DFT results

Compound  Space group  Case  Method  Remark  Result  expt.
Fe2 La1 Si2  I4/mmm  start: r²SCAN  G0W0@r2SCAN  -  Z(EF) from r2SCAN-based G0W0 0.61; Fermi-level band narrowing in r2SCAN-based single-shot GW 17 %; occupied band width W_occ (G0W0 starting from r²SCAN) 5.60 eV  -
As1 Fe8 O32 P7  P1  (001) facet  r2SCAN+U  -  surface energy σ 0.6 J m-2  -
σ-Nb2Ir  -  -  r2SCAN+rVV10  -  calculated density 12.64 g cm⁻³; energy above the convex hull of competing phases -16 meV per atom; cohesive energy of the solid 7.58 eV atom⁻¹; density of states at the Fermi level 0.77 per eV per atom  -
Ho1 O6 Pr3  R-3  Ca at the Pr position  derived from HSE06, and from the study of a defect (r2SCAN, against HSE06's band edges, with one trapped carrier's self-interaction removed)  4f levels left out  impurity acceptor level depth, measured from the closest band edge 0.87 eV  -
Ho4 Ni3 Zn1  Pmm2  -  r²SCAN  -  G 24 GPa; Young's modulus 66 GPa  -
Y8BiSc7O24  P-1  (201) surface  r²SCAN  -  surface energy σ 1.2 J m-2  -
KNb3O8 (potassium triniobate)  P2_1/m  -  r²SCAN  -  ε∞ (r2SCAN) 3.50  -
Cu1 Ni1 Ru1 Si1  F-43m  -  r²SCAN  -  net magnetic moment μ 0.0 Bohr magnetons per atom  -
O12 P4 Sn1  Pbcn  -  r²SCAN  -  elongation of the Wulff polyhedron 1.189; flatness of the Wulff construction 1.09; proportion of the equilibrium particle surface occupied by the dominant facet type 54 %; ⟨γ⟩_Wulff 0.75 J m-2; formation energy ΔEf for a 5 nm crystallite -2.078 eV atom⁻¹; Wadell sphericity of the Wulff polyhedron 0.86  -
low cristobalite (silicon(IV) oxide)  -  -  HSE06  -  calculated direct gap Eg^dir 7.63 eV  SiO2 (P42/mnm): optical gap 8.75 eV (single crystal, 290 K, optical absorption threshold)
Co1 Ge6 Y2  Cmmm  -  r²SCAN  -  calculated density 6.47 g cm⁻³; cohesive energy of the solid 4.49 eV atom⁻¹; density of states at the Fermi level 0.337 per eV per atom  -
Ag1 Li2 Mg1  F-43m  -  r²SCAN  -  heat of formation -0.1 eV atom⁻¹  -
Al2 C1 Te1  I-42d  -  r²SCAN  -  calculated density 4.31 g cm⁻³; energy above the convex hull of competing phases 103 meV per atom; cohesive energy of the solid 4.53 eV atom⁻¹  -
Hg1 N2 Ti3  P6_3/mmc  -  r²SCAN  -  calculated density 8.17 g cm⁻³; energy above the convex hull of competing phases 17 meV per atom; cohesive energy of the solid 5.41 eV atom⁻¹; density of states at the Fermi level 0.26 per eV per atom  -
Nb4 O32 P8 Rb3 Sr1  Cm  -  HSE06  -  calculated band-gap energy 1.0 eV  -
Al1 Fe1 Nb1  Cmcm  -  BEEF-vdW  -  net magnetic moment μ 0.0 Bohr magnetons per atom  -